compound & symmetry & system & method & remark & mean atomic volume [A^3/atom] & expt. \\
\hline
Cs$_2$YAsSe & P$\bar{6}$m2 & - & SevenNet-l3i5+D3(BJ) (machine-learned potential) & - & 44 & - \\
Si2GeO6 & C2 & +1.2% biaxial strain in the (001) plane & PBEsol & - & 13 & - \\
InAl2F9 & P4/mmm & at 6 GPa & MACE-MPA-0 (machine-learned potential) & - & 14 & - \\
Si$_2$CGe & Cm & biaxially strained by +2% in the (001) plane & PBEsol & - & 15 & - \\
HfSSe & P3m1 & - & PBE+D3(BJ) & doubtful & 23 & - \\
WMo2CoB3 & Cmcm & - & PBE & - & 10 & - \\
Al$_4$P$_3$As & I$\bar{4}$2m & biaxially strained by +1% in the (001) plane & GFN1-xTB (tight binding) & - & 22 & - \\
Nb2WMo & Pmm2 & at 4 GPa & PET-MAD-S 1.6 (machine-learned potential) & - & 17 & - \\
La$_2$MgSnO$_6$ & Fm$\bar{3}$m & under 10 GPa & PET-OMat-S (machine-learned potential) & - & 12 & - \\
CdZnS$_2$ & P3m1 & biaxially strained by +1% in the (0001) plane & WC & - & 22 & - \\
AgCu2Sn & F-43m & at 16 GPa & PW91 & - & 15 & - \\
rutile HfO2 & P42/mnm & +3% uniaxial strain along [110] & PBEsol & - & 13 & unstrained HfO2 (P21/c): volume = 11.53 Å³/atom (diffraction) \\